Computed values

Within DFT-PBEsol, α-nickel(II) sulfide (ε_biax = +2.4% in the (0001) plane, all other strains zero) is found to have an average nearest-neighbor distance of 2.380 Å, a d_min(Ni–first shell) of 2.380 Å and a largest Ni–ligand distance in the first coordination shell of 2.538 Å.
A freestanding sheet of Sb2SeTe2 was studied in DFT (LDA), where its calculated VBM–CBM gap equals 0.78 eV.
Within r²SCAN+rVV10, a sheet of Ge2SeTe (+2% biaxial strain in its plane) is found to have a calculated direct band gap of 0.939 eV.
trigonal magnesium antimonide was studied in PBE+D3(BJ), where its formation energy from the elements equals -0.37 eV atom⁻¹. Measurements on Mg3Sb2 (P-3m1) find a formation enthalpy of -300.1 kJ/mol.
beta-GaS in P63/mmc (+1.6% biaxial strain in the (0001) plane) was studied in PBE+D2, where its calculated VBM–CBM gap equals 1.25 eV. In the lab, unstrained GaS (P63/mmc) shows a band gap of 2.5 eV.
Within DFT-PBEsol, L12 Fe3Ni is found to have a density of states N(E) averaged over approximately E_F ± 0.2 eV of 1.416 states/eV per atom, a ⟨v_F⟩ of 2.594 10⁵ m/s, a DOS spin polarization near E_F of 16.18 %, a shear modulus (VRH average) of 99.07 GPa, an E_VRH of 251.4 GPa and a stiffness matrix element C11 of 249.8 GPa.
ordered Sn0.5Ge0.5Te in R3m, #160 (ε_biax = +2% in the (0001) plane, all other strains zero) was studied in DFT-PBEsol, where its strain energy per atom equals 7.228 meV atom⁻¹ and its average in-plane stress (tensile positive) equals 2.011 GPa.
InBN2 in Pmmn, #59 was studied in HSE06@PBE, where its calculated VBM–CBM gap equals 1.72 eV.
TaMoCo6 in P-6m2 (-1.5% biaxial strain in the (0001) plane) was studied in DFT-PBEsol, where its density of states N(E) averaged over approximately E_F ± 0.2 eV equals 0.951 states/eV per atom, its strain energy per atom equals 9.692 meV atom⁻¹ and its average in-plane stress (tensile positive) equals -9.442 GPa.
ZnS (zinc sulfide) in P63mc, #186 was studied in PET-OMAD-S (machine-learned potential), where its volume per atom equals 19.2 Å³ per atom. When ZnS (4-layer polytype, P63mc) is measured, the volume is 19.81 Å³/atom (diffraction).
Within DFT-PBE, orthorhombic zinc germanium nitride in Pna21, #33 (-0.5% equibiaxial strain in (001)) is found to have a unit-cell parameter a of 5.491 Å, a b-axis length of 6.467 Å, a c of 5.266 Å, a crystal density of 5.897 g/cc, an average nearest-neighbor distance of 1.919 Å and a d_min(N–first shell) of 1.878 Å. Experimentally, ZnGeN2 (Pna21) has a = 5.467, b = 6.446, c = 5.191 Å (powder XRD, on the paper's own axes).
Within DFT-PBEsol, CoNiSi2 in Pmc21, #26 (-2.4% equibiaxial strain in (001)) is found to have a largest Ni–ligand distance in the first coordination shell of 2.740 Å and a strain perpendicular to the (001) plane of 2.401 %.
Within GW (G₀W₀@PBE), ordered Si0.5Ge0.5 in P-6m2, #187 is found to have a calculated direct band gap of 0.879 eV.
Within DFT-PBE, a sheet of WTaS4 (on the lattice of WVS4) is found to have a density of states N(E) averaged over approximately E_F ± 0.2 eV of 0.471 states/eV per atom.
Within SCAN, Ge11C in P3m1, #156 (+0.8% equibiaxial strain in (0001)) is found to have a density of states N(E) averaged over approximately E_F ± 0.4 eV of 0.077 states/eV per atom.
Within DFT-r2SCAN, CoNi2B3 in C2/m, #12 (pressure: 1.5 GPa) is found to have a unit-cell parameter a of 7.231 Å, a b-axis length of 2.896 Å, a c of 8.897 Å, a crystal density of 7.442 g/cc, an average nearest-neighbor distance of 1.924 Å and a d_min(B–first shell) of 1.774 Å.